First-principles data

Ti7CoCu8 in Pmm2 (+3% uniaxial strain along [001]) was studied in EAM (force field), where its volume equals 14.5 Å³/atom.
Within MACE-MPA-0+D3(BJ) (machine-learned potential), Ga$_6$As$_5$Sb in P3m1, No. 156 is found to have a shear modulus (Hill average) of 32.65 GPa, a Young's modulus (Hill average) of 84.39 GPa, an elastic constant C11 of 117.0 GPa, an elastic constant C12 of 44.58 GPa, an elastic constant C13 of 38.92 GPa and an elastic constant C33 of 130.6 GPa.
Within r²SCAN, Mn$_2$NiMoO$_6$ in R3, No. 146 (remark: doubtful) is found to have a density of states within about 0.2 eV of the Fermi level of 0.411 states/eV per atom and a largest spin moment on one atom of 4.248 μB.
Within r²SCAN, Mg$_4$Rh$_2$PtAu in R$\bar{3}$m, No. 166 (biaxially strained by -0.5% in the (0001) plane) is found to have a volume of 15.2 Å³/atom.
Within r²SCAN, AuPd$_2$In$_2$ in I4mm, No. 107 (fixed AuCu$_2$In$_2$ cell) is found to have a mean distance to the nearest neighbour of 2.748 Å and a mean distance from the Pd site to its 9 nearest neighbours of 2.777 Å.
Zr$_2$VAl$_3$ in R$\bar{3}$m, No. 166 (opposite spins on successive (10$\bar{1}$1) layers) was studied in r²SCAN, where its net moment equals 0.00 μB/atom.
C$_2$H$_7$N$_3$O$_2$ in P$\bar{1}$, No. 2 (at 4 GPa) was studied in MS1, where its hole mass (harmonic mean over directions) equals 2.768 m_e.
MnAl2TiO6 in R3 (-0.5% biaxial strain in the (0001) plane) was studied in LC-ωPBE (remark: not the ground state), where its largest spin moment on one atom equals 4.304 μB.
FeCuO3 in R-3 was studied in TASK, where its net moment equals 0.00 μB/atom.
CdY$_2$Cu$_2$ in P4/mbm, No. 127 was studied in vdW-DF2 (remark: doubtful: it includes the strain energy of another functional's geometry), where its energy of formation equals -0.36 eV/atom.
Ti$_2$Mo$_5$Co in Pmmm, No. 47 was studied in HSE, where its net moment equals 0.15 μB/atom.
Within HSE06+D3(BJ), C$_{26}$H$_{16}$Te$_2$ in P2/c, No. 13 (remark: doubtful: it includes the strain energy of another functional's geometry) is found to have an energy of formation of 0.09 eV/atom.
Within LDA (VWN), CrNb$_2$CN$_2$ in P$\bar{3}$m1, No. 164 is found to have a density of states within about 0.2 eV of the Fermi level of 0.338 states/eV per atom, a spin polarisation near the Fermi level of -7.68 % and a largest spin moment on one atom of 2.410 μB.
La$_2$NiAl$_4$Ge$_2$ in I4/mmm, No. 139 (+2.4% biaxial strain parallel to (100), zero out-of-plane strain) was studied in PET-OMat-S (machine-learned potential), where its energy relative to the unstrained cell equals 12.45 meV/atom and its mean in-plane stress, positive in tension equals 3.906 GPa.
Within PET-OMat-S (machine-learned potential), Mg$_4$La$_2$AuAg in Amm2, No. 38 (ordered, space group Amm2, 44% unlike pairs) is found to have a volume of 25.1 Å³/atom.
Within WC, NbWMo$_6$ in P4/mmm, No. 123 is found to have a theoretical band gap of 0.00 eV.
Within TASK, CBr4N2S3 in Pna21 (at 1 GPa) (remark: doubtful) is found to have a mean electron mass of 5.73 m_e.
As measured, unstrained Ti3Al (P63/mmc) has a volume of 16.72 Å³/atom (300 K, diffraction). alpha2-trititanium aluminide (biaxially strained by +2.4% in the (10$\bar{1}$0) plane) was studied in EAM (force field), where its volume equals 17.7 Å³/atom.
Within r2SCAN-L, SrMgSn$_2$Se$_4$ in Cmmm, No. 65 is found to have a reflectance at 589 nm of 49.44 %, a refractive index at 589 nm of 3.823, an extinction coefficient at 589 nm of 2.643, a refractive index at 193 nm of 1.535 and an extinction coefficient at 193 nm of 1.804.
Within r²SCAN, TaPtGe in Pnma, No. 62 is found to have an energy of formation of -0.44 eV/atom.
Within WC, MnPd$_5$As in P4/mmm, No. 123 (magnetic configuration: parallel) is found to have a density of states within about 0.4 eV of the Fermi level of 0.338 states/eV per atom, a spin polarisation near the Fermi level of 37.64 % and a largest spin moment on one atom of 4.025 μB.
Within revTPSS, RuPt3 in P4/nmm (at 2.5 GPa) is found to have a density of states within about 0.2 eV of the Fermi level of 1.282 states/eV per atom.
Rb4CdAs2 in R-3m was studied in GGA-PBEsol, where its lowest optical phonon at the zone centre (negative if imaginary) equals 30.83 cm⁻¹.
Within N12, Ta$_2$CoPt$_2$CuAl$_2$ in P$\bar{4}$m2, No. 115 is found to have a density of states within about 0.2 eV of the Fermi level of 0.640 states/eV per atom, a spin polarisation near the Fermi level of -45.11 % and a largest spin moment on one atom of 0.932 μB.